TaNbMo2P4 (space group No. 156), Cl dopant on a P site (ClP) (site 3 of 8), 4.17% Cl-doped by DFT-HSE06 → mean density of states in a window of roughly ±0.4 eV centred on EF 0.366 states/eV per atom
inverse Heusler Mn2CoGe, Pb dopant on a Co site (PbCo), substituted fraction x = 1/8 by DFT-PBEsol (remark: doubtful) → mean density of states in a window of roughly ±0.4 eV centred on EF 0.885 states/eV per atom
SnBiSbTe4 (space group No. 10), two-dimensional structure, layer count 2 by HISS → calculated band gap 0.91 eV
LaFe4Al8 (space group C2/m) by DFT-PBEsol → a-axis lattice constant 10.07 angstrom, lattice parameter b 8.752 angstrom, c 4.992 angstrom
SnSbAs2 (space group No. 160), Pb dopant on a Sb site (PbSb), substituted fraction x = 1/7 by DFT-HSE06 → mean density of states in a window of roughly ±0.4 eV centred on EF 0.340 states/eV per atom
PdCu2Sn2 (space group No. 187), (11-20) surface, t_film = 4.4 Å by PET-OMat-S (machine-learned potential) → surface energy per unit area 0.67 J/m2
Ag2Al2S2TeSe (space group No. 1) by DFT-r2SCAN → enthalpy of formation -0.73 eV atom⁻¹
BaCaNi (space group P21/m) by DFT-PBEsol (remark: without LO-TO splitting) → highest-frequency Γ mode without LO–TO splitting 182 cm^-1
Cu3Au-type PtCu3, Sb dopant on a Cu site (SbCu), substituted fraction x = 1/24 by DFT-PBEsol → substitution energy -0.43 eV
NbNi2Al (space group No. 123), Au dopant on a Ni site (AuNi), 12.5% Au-doped by DFT-r2SCAN → a-axis lattice constant 2.806 angstrom, c 6.780 angstrom, average distance from the impurity site to the 13 nearest atoms 2.748 angstrom, ΔV_atom/V_atom 3.863 %
Ca2Sc2Sb2P (space group I4/mmm), (100) surface, 7.2 Å film by MACE-MPA-0 (machine-learned potential) → surface energy per unit area 0.69 J/m2
β-GaSe, Nb dopant on a Se site (NbSe), substituted fraction x = 1/16 by r2SCAN+D3(BJ) → calculated largest eigenvalue gap in the neighborhood of the Fermi level 0.224 eV, calculated gap between the highest occupied and lowest unoccupied levels 0.224 eV [lab value: undoped GaSe (P63/mmc): band gap 2.01 eV (295 K, photoluminescence peak)]
AgRhF4 (space group No. 14) by DD-r2SCANH → calculated largest eigenvalue gap in the neighborhood of the Fermi level 2.935 eV, calculated gap between the highest occupied and lowest unoccupied levels 2.935 eV
Pd2InSb (space group P-6m2), Sn substituting for In, 1 in 8 by DFT-PBEsol → substitution energy -0.26 eV
Nb8Mo, (110) surface slab, approx. thickness 14 Å, Ta instead of the outermost Nb by DFT-HSE06 → calculated band gap 0.00 eV
Mn2Fe4Ni (space group R-3m), (0001) surface, 13.9 Å film by DFT-PBEsol → nearest-neighbor distance averaged over all atoms 2.381 angstrom, vertical distance between the film's topmost and bottommost nuclei 12.00 angstrom, min. internuclear distance 2.352 angstrom